We ran rSCAN on Hf2CuGe (P4/mmm) (remark: doubtful: it includes the strain energy of another functional's geometry) and found that its energy of formation is -0.32 eV/atom.

When ordered Ge₀.₁Si₀.₉ (R3m, rhombohedral) is calculated with r2SCAN, the energy of formation is 0.01 eV/atom.

We ran r2SCAN on ordered Mg₀.₇₅Cd₀.₂₅S (Cmmm, orthorhombic) and found that its energy of formation is -1.42 eV/atom.

We ran OFR2 on Ta₂ZrWC₃ (R3m, rhombohedral) (remark: doubtful: it includes the strain energy of another functional's geometry) and found that its energy of formation is -0.58 eV/atom.

We ran LDA on ScInWO₆ (P3̄1c, trigonal) (remark: doubtful: it includes the strain energy of another functional's geometry) and found that its energy of formation is -2.73 eV/atom.

When SnCdSeTe (P6₃mc, hexagonal) is calculated with MACE-MPA-0 (machine-learned potential) (remark: doubtful: it includes the strain energy of another functional's geometry), the energy of formation is -0.33 eV/atom.

When Mg2Si (Fm-3m) is measured, the formation enthalpy is -67 kJ/mol, or -0.23 eV/atom. When Mg₂Si (P4/nmm, tetragonal) is calculated with LAK, the energy of formation is 0.00 eV/atom.

Experiment gives SiO2 (Cc) a formation enthalpy of -907.4 kJ/mol (298.15 K, assessed thermochemical data). When SiO₂ (Cc, monoclinic) is calculated with MACE-MPA-0+D3(BJ) (machine-learned potential), the energy of formation is -2.99 eV/atom.

When Ga3Ge (Fm-3m) is calculated with PET-OMat-S (machine-learned potential), the energy of formation is 0.11 eV/atom.

We ran HSE06 on MoIr₂Al (P4/mmm, tetragonal) (remark: doubtful: it includes the strain energy of another functional's geometry) and found that its energy of formation is -0.76 eV/atom.

We ran revTPSS on Sr3In2O5Se (P4/mmm) (remark: doubtful: it includes the strain energy of another functional's geometry) and found that its energy of formation is -2.09 eV/atom.

When ordered AuAlS₀.₅Se₁.₅ (C2, monoclinic) is calculated with PBEsol, the energy of formation is -0.50 eV/atom.

When RhAu₃ (Pm3̄m, cubic) is calculated with SCAN+rVV10, the energy of formation is 0.14 eV/atom.

We ran r2SCAN on NbRh (Pm3̄m, cubic) and found that its energy of formation is -0.19 eV/atom.

When LiCa₂NS (P4/mmm, tetragonal) is calculated with WC, the energy of formation is -1.31 eV/atom.

When CrCoSe₂ (P3̄1m, trigonal) is calculated with r2SCAN (remark: doubtful), the energy of formation is -0.50 eV/atom.

We ran LDA on Rb₂HgGeSe₄ (I4̄, tetragonal) and found that its energy of formation is -0.69 eV/atom.

When KBa₂AgBr₆ (R3, rhombohedral) is calculated with mBEEF (remark: doubtful: it includes the strain energy of another functional's geometry), the energy of formation is -2.03 eV/atom.

We ran PBEsol on Ti₃ZnGa₃Ge₂ (P6̄2m, hexagonal) and found that its energy of formation is -0.32 eV/atom.

When Hf₂NbSe₂Te₄ (P3m1, trigonal) is calculated with LDA (remark: doubtful: it includes the strain energy of another functional's geometry), the energy of formation is -0.83 eV/atom.

When ScPtPd2 (P4/mmm) is calculated with PBEsol, the energy of formation is -0.93 eV/atom.

We ran LDA on TiTaCSi (Pmm2) (remark: doubtful: it includes the strain energy of another functional's geometry) and found that its energy of formation is -0.30 eV/atom.

We ran LAK on Hf₄PbGeAs₆ (I4̄2m, tetragonal) and found that its energy of formation is -0.46 eV/atom.

When BaAgI₂Br (C2, monoclinic) is calculated with PBEsol, the energy of formation is -1.40 eV/atom.

When ordered Cu₂ZnSi₀.₅Ge₀.₅Se₂.₅S₁.₅ (P1, triclinic) is calculated with PBEsol, the energy of formation is -0.43 eV/atom.

We ran HSE06 on Sc₂CS (R3̄m, rhombohedral) (remark: doubtful: it includes the strain energy of another functional's geometry) and found that its energy of formation is -1.54 eV/atom.

When Ti₃Ru₄Ir (R3̄m, rhombohedral) is calculated with PBEsol, the energy of formation is -0.45 eV/atom.

We ran PBEsol on Ra₄TeSeF₄ (Cmmm, orthorhombic) and found that its energy of formation is -2.97 eV/atom.

We ran r2SCAN on Zn₂NiSi (P6₃/mmc, hexagonal) and found that its energy of formation is -0.19 eV/atom.

We ran r2SCAN on ordered Mo₀.₅W₁.₅Ta (P3̄m1, trigonal) and found that its energy of formation is -0.12 eV/atom.

We ran HSE06 on ordered Mg₀.₇₅Cd₀.₂₅O (P4/nmm, tetragonal) and found that its energy of formation is -2.30 eV/atom.

We ran r2SCAN on ordered Rb₀.₅K₀.₅BiF₄ (C2/m, monoclinic) and found that its energy of formation is -2.75 eV/atom.